PBEsol predicts that Ni3Eu (space group R-3m) has a polycrystalline longitudinal sound velocity of 4.162 km s⁻¹, a shear sound speed (polycrystalline) of 2.242 km s⁻¹ and a θD from elastic constants of 293.6 K.
BLYP predicts that Mg3PbSe2Te2 (space group Amm2) has an effective mass of electrons of 0.29 m0.
PBEsol+D3(BJ) predicts that SnZnCu2S4 (space group I-4) has an average volume per atom of 19.0 Å³/atom. In the lab, it shows a volume of 20.02 Å³/atom (293 K, diffraction).
TPSS predicts that AuZr3 (space group P4/mmm) has a N(E) within ~0.2 eV of EF of 0.783 states/eV per atom and an average electron speed at the Fermi level of 2.956 10⁵ m/s.
PBEsol+SOC gives MoCo3 (space group Pmmn) a net magnetization of 0.30 μB/atom.
LDA predicts that HgNO2 (space group P2_1/c) (pressure: 3 GPa) has a calculated bandgap of 1.65 eV.
MACE-MPA-0 (machine-learned potential) gives GaAl2B2As5 (space group R3m) a second-order elastic constant C44 of 29.07 GPa, a Poisson's ratio (Voigt–Reuss–Hill average) of 0.307, an estimated Vickers hardness (empirical correlation) of 4.874 GPa, a polycrystalline longitudinal sound velocity of 5.164 km s⁻¹, a shear sound speed (polycrystalline) of 2.725 km s⁻¹ and a θD from elastic constants of 334.9 K.
PET-MAD-S 1.6 (machine-learned potential) gives AgAl2S3I (space group Cm) a lowest Γ-point phonon frequency excluding acoustic modes (imaginary reported as negative) of 32.22 1/cm.